Formula; Symmetry; Theory; Result; measured
rock-salt YS; -; r2SCAN+D4; cell length a 5.509 Å; a = 5.47 Å (NaCl type, at 1:1 composition, vacancies on both sublattices)
HoIr; Pm-3m; LDA; volume 18.5 Å3/atom; volume = 19.36 Å³/atom (diffraction)